r²SCAN run on trigonal Hg2KSb2Tl in P-3m1 finished: ΔE_f = -0.23 eV atom⁻¹
GGA-PBEsol run on trigonal Li7Ni2 in P-31m (remark: without LO-TO splitting) finished: top zone-centre optical mode = 476 cm⁻¹
OFR2 run on orthorhombic Ag2Ba2O2Se in Immm finished: calculated direct gap E_g,dir = 0.338 eV
PET-MAD-S 1.6 (machine-learned potential) run on orthorhombic AgC2N3 (silver dicyanamide) in Pnma finished: average volume per atom = 14.6 Å³/atom [measured: volume = 14.53 Å³/atom (diffraction)]
SOGGA run on monoclinic Ba5Hg in C2/m finished: ΔE_f = -0.18 eV atom⁻¹
GAM run on monoclinic Cu2MgS2Se2Sn in C2 finished: ΔE_f = -0.39 eV atom⁻¹
GGA-PBEsol run on InAlSb2 in R3m, -2% biaxial strain in the (0001) plane finished: directional harmonic mean hole mass ⟨1/m_h*⟩⁻¹ = 0.086 mₑ, strain energy per atom = 8.307 meV per atom, mean in-plane stress σ_∥ (positive = tensile) = -2.140 GPa
evGW0@r²SCAN run on monoclinic C22H12S2 in P2_1 finished: calculated bandgap = 3.14 eV
r²SCAN run on orthorhombic Au3Bi in Pmmn finished: density of states within about 0.2 eV of the Fermi energy = 0.394 states/eV per atom
PET-OMat-S (machine-learned potential) run on β-copper pyroarsenate, -0.8% uniaxial deformation along [001] finished: strain energy per atom = 0.132 meV per atom, uniaxial stress (tension positive) = -0.380 GPa
HSE run on tetragonal MnPbSr in P4/nmm (remark: not the ground state) finished: calculated bandgap = 0.00 eV
HSE06+BSE run on triclinic C16H11ClO in P1 finished: E_b^exc of the direct-exciton ground state = 1.860 eV, energy of the first bright exciton = 2.273 eV
r²SCAN run on tetragonal AlBa4Ga3Mg4 in I4mm, -1.5% uniaxial deformation along [110] finished: ⟨ε_⊥⟩ = 0.617 %
r²SCAN+SOC run on C15 uranium dialuminide, +0.8% uniaxial deformation along [001] finished: density of states within about 0.2 eV of the Fermi energy = 1.325 states/eV per atom, maximum local spin moment = 2.300 μB, maximum absolute m_orb over all atomic sites = 1.769 μB
r²SCAN run on trigonal B3NP2 in P3m1 finished: density = 3.064 g cm⁻³, average distance from each atom to its closest neighbor = 1.773 angstrom, unit-cell parameter a = 3.027 angstrom, unit-cell parameter c = 7.404 angstrom
MS-B86bl run on LaFeSe3 in Pnma (remark: doubtful: it includes the strain energy of another functional's geometry) finished: ΔE_f = -1.04 eV atom⁻¹
SOGGA11 run on monoclinic FO2SeTl in P2_1/m (remark: doubtful) finished: conduction-band effective mass = 1.06 mₑ
HSE run on cubic BaFeO3 in Pm-3m finished: net spin moment = 0.80 μ_B/atom [measured: saturation moment per atom = 0.7 μB (cubic perovskite, powder, in a saturating field, magnetisation)]
GW (G₀W₀@LDA) run on cubic ScF3 (scandium fluoride) in Pm-3m finished: calculated direct gap E_g,dir = 11.70 eV
r²SCAN run on rhombohedral Mg5SSeTe3 in R3m, uniaxially strained by +2.4% along [1-100], zero transverse strain finished: conduction-band effective mass = 0.24 mₑ
ωB97X run on triclinic Ag2CuO4P in P1, +0.8% uniaxial deformation along [001] finished: calculated bandgap = 6.78 eV
r²SCAN run on tetragonal AgCa2Ni4P3 in P-4m2 finished: average volume per atom = 15.0 Å³/atom
LDA run on ZrTiN2 in C2/m finished: density of states within about 0.4 eV of the Fermi energy = 0.394 states/eV per atom
PET-OMat-S (machine-learned potential) run on hexagonal Co4CuNi in P-6 finished: lowest optical-branch frequency at the BZ center (negative for an imaginary mode) = 146.7 cm⁻¹
BEEF-vdW run on tetragonal AgCu in P4/mmm, uniaxially strained by +2% along [100], zero transverse strain finished: calculated bandgap = 0.00 eV
HSE run on rhombohedral CdSe4TeZn4 in R3m, biaxially strained by +1% in the (0001) plane finished: calculated direct gap E_g,dir = 0.750 eV, strain energy per atom = 1.445 meV per atom, mean in-plane stress σ_∥ (positive = tensile) = 1.049 GPa
HSE06@PBE run on tetragonal Cl10LiNaSn4 in I422, at 4 GPa finished: calculated bandgap = 3.53 eV
r²SCAN run on tetragonal CaNiO in P4_2/mmc, with the lattice vectors of CaNiN finished: K_0 = 107 GPa
GGA-PBEsol run on orthorhombic MgPd2Sc in Cmmm finished: density of states within about 0.2 eV of the Fermi energy = 0.519 states/eV per atom
GGA-PBEsol run on rhombohedral Cu3Ni3Ti2 in R32 finished: average volume per atom = 12.0 Å³/atom
LDA run on Ba2InBiO6 in P4/mmm, P4/mmm order with 67% unlike pairs (remark: doubtful: it includes the strain energy of another functional's geometry) finished: total-energy difference E − E(ordered Fm-3m) = 16.16 meV per atom
HSE run on monoclinic O2P2Se3Sr2 in C2/m finished: calculated bandgap = 1.13 eV